Computed values

When CsTlSO4 in P-3m1 is calculated with r2SCAN+rVV10, the lowest optical phonon frequency ω_opt(Γ) is -28 cm-1 and the highest optical phonon frequency for q → 0 including the nonanalytic term is 1207 cm-1.
When Pb4CdTe5 in I4/m is calculated with r2SCAN+rVV10, the computed energy gap is 0.2 eV.
We ran r²SCAN on TiMoB4 in Cmcm, orthorhombic and found that its ρ is 6.04 g cm⁻³, its energy above the convex hull of competing phases is 50 meV/atom, its cohesive energy per atom is 6.58 eV/atom and its density of states at the Fermi level is 0.34 per eV per atom.
When LiPH2 in Imm2, orthorhombic is calculated with r2SCAN+rVV10, the formation energy per atom is -0.2 eV/atom.
When ScAgZnAsP in P3m1, trigonal is calculated with GGA-PBE, the ρ is 5.67 g cm⁻³, the energy above the convex hull of competing phases is 100 meV/atom and the cohesive energy per atom is 3.41 eV/atom.
When MgGaSn in F-43m, cubic is calculated with GGA-PBEsol, the magnetization M is 0.0 μB/atom.
When TiO (titanium monoxide) in Pm-3m, cubic is calculated with r2SCAN+rVV10, the formation energy per atom is -2.7 eV/atom. In the lab, TiO (phase not stated) shows a formation enthalpy of -519.7 kJ/mol (298 K).
When tetragonal yttrium dicarbide is calculated with GGA-PBEsol, the smallest principal value of the phonon-limited resistivity tensor at room temperature is 9.26 uOhm cm, the resistivity anisotropy ρ_max/ρ_min is 1.70 and the ρ(300 K) for 8 nm × 8 nm wire is 17.2 uOhm cm.
We ran r²SCAN on Pb2Bi2HgSe5 in R-3m, rhombohedral and found that its computed smallest valence-to-conduction band separation at the same k-point is 0.61 eV.
We ran r²SCAN on MgIr3B in Pm-3m, cubic and found that its magnetization M is 0.0 μB/atom.
When Li4NBr in R-3m, rhombohedral is calculated with r²SCAN, the low-frequency dielectric constant is 10.
We ran GGA-PBE on TaSb2 (tantalum diantimonide) in C2/m, monoclinic (wavelength: 633, thickness: 10) and found that its smallest principal plasma frequency ħω_p is 1.32 eV, its reflectance at 633 nm is 52 %, its quasi-static Q_LSPR (−ε_1/ε_2) at 633 nm is 0.00, its CIE 1976 lightness (L*) is 77, its colour coordinate a* is 0.00 and its CIELAB b* is -1.
When Zn2As2O7 (zinc pyroarsenate) in C2/m, monoclinic is calculated with HSE, the magnetization M is 0.0 μB/atom.
When Sr2Mg7As6 in R-3, rhombohedral is calculated with the Wannier-Mott model (on r2SCAN's masses and permittivity), the Wannier-Mott exciton radius is 39.9 Å and the E_b (Wannier-Mott) is 0.023 eV.
We ran r²SCAN on LaRhGa3 in Cmcm, orthorhombic and found that its resistivity ρ at 300 K is 33 uOhm cm.
We ran r2SCAN, of the electrons alone, at long wavelengths on Cs2WO4 (cesium tungstate) in P-3m1, trigonal and found that its refractive index is 1.628 and its birefringence is 0.015.
When Na2HfSe3 in P-31m, trigonal is calculated with HSE, the computed energy gap is 2.4 eV.
When PbSb2O6 (lead metaantimonate) in P-31m, trigonal is calculated with a calculation of effective masses (r2SCAN on HSE06's structure, without spin-orbit coupling), the m_h* along the lightest direction is 0.51 mₑ, the largest principal effective mass of holes is 0.94 mₑ, the separation ΔE between the top valence band and the next lower band at the hole band edge is 1.46 eV, the min[E_CB2(k) − E_CB1(k)] for k near the CBM (r2SCAN) is 2.68 eV and the smallest energy separation to the next band among states near the valence band maximum is 1.28 eV.
We ran r2SCAN+rVV10 on KBiO2 in C2/c, monoclinic and found that its cell volume per atom is 18 Å3/atom. Measurements on KBiO2 (C2/c) find a volume of 18.92 Å³/atom (diffraction).
When BaMg(CO3)2 in R-3 is calculated with r²SCAN, the ρ is 3.84 g cm⁻³ and the cohesive energy per atom is 5.93 eV/atom. Experimentally, BaMg(CO3)2 (norsethite, R32) has a density of 3.838 g/cm³ (298 K, X-ray).
We ran r2SCAN+rVV10 on Rb2AgRhI6 in P-3m1, trigonal and found that its cell volume per atom is 38 Å3/atom.
We ran HSE on NaLu(SeO4)2 in C2/m, monoclinic and found that its computed energy gap is 5.8 eV.
When NaAl5Ge in P4/nmm (wavelength: 633, thickness: 10) is calculated with r2SCAN+rVV10, the CIELAB b* is -4, the chroma is 4, the solar absorptance of a flat surface is 25 %, the light transmittance τ_v of a layer of thickness 10 nm under daylight illumination is 7 %, the bandwidth of hyperbolic dispersion is 1.09 eV and the ΔR between polarizations at 633 nm is 8 points.
When Na2InSn in P-6m2 is calculated with r2SCAN+rVV10, the solar absorptance of a flat surface is 49 %, the quasi-static Q_LSPR (−ε_1/ε_2) at 633 nm is 0.00, the reflectance at 633 nm is 42 %, the light transmittance τ_v of a layer of thickness 10 nm under daylight illumination is 23 % and the ΔR between polarizations at 633 nm is 17 points.
We ran DD-r2SCANH with spin-orbit coupling on Tl2BaSe2 in P-3m1, trigonal and found that its computed energy gap is 2.2 eV.
We ran r²SCAN on CaCuGe in P-6m2, hexagonal and found that its smallest principal plasma frequency ħω_p is 4.50 eV, its solar absorptance of a flat surface is 41 %, its quasi-static Q_LSPR (−ε_1/ε_2) at 250 nm is 0.23, its reflectance at 250 nm is 41 % and its light transmittance τ_v of a layer of thickness 10 nm under daylight illumination is 28 %.
When Th4GeAs3 in Pm-3m is calculated with GGA-PBEsol, the cell volume per atom is 26 Å3/atom.
We ran r²SCAN on RbLiS in Pnma and found that its ρ is 2.58 g cm⁻³, its energy above the convex hull of competing phases is 23 meV/atom and its cohesive energy per atom is 3.13 eV/atom.
When Li8Hg in P-31m, trigonal is calculated with r²SCAN, the formation energy per atom is -0.1 eV/atom.
When AlB2-type molybdenum diboride is calculated with LDA, the TDDFT absorption depth at 30.4 nm is 10.1 nm, the TDDFT absorption depth at 58.4 nm is 6.3 nm, the TDDFT reflectance at 30.4 nm is 2.05 % and the TDDFT reflectance at 58.4 nm is 34.3 %.
We ran r2SCAN+rVV10 on TaO2(ClO2) in P1, triclinic and found that its formation energy per atom is -1.6 eV/atom.
When CoNiBeSi in P4/nmm, tetragonal is calculated with r²SCAN, the α_V/3 at room temperature (r2SCAN, full QHA) is 10.3 ×10⁻⁶ K⁻¹ and the proportion of the positive part of the thermal expansion coefficient α at room temperature cancelled by phonons with Grüneisen parameter γ < 0, from the r2SCAN functional is 0.0 %.